DFT results

layered LCO (R-3m) by r2SCAN+rVV10 → theoretical least direct gap 1.96 eV
Ti₂AcLiO₆ (R3) by r2SCAN meta-GGA → volume 11.9 Å³/atom
mercury(II) tellurite (Pnma) by r2SCAN with independent particles and HSE06's gap → electronic permittivity by independent particles 4.63, Abbe number 19.5, spread of the onset of absorption between polarisations 0.03 eV, absorption coefficient at 589 nm 0.00 per μm
LiReO4 (I41/a) by r2SCAN meta-GGA → volume 12.6 Å³/atom; vs experiment: LiReO4 (P-1): volume = 14.47 Å³/atom (diffraction)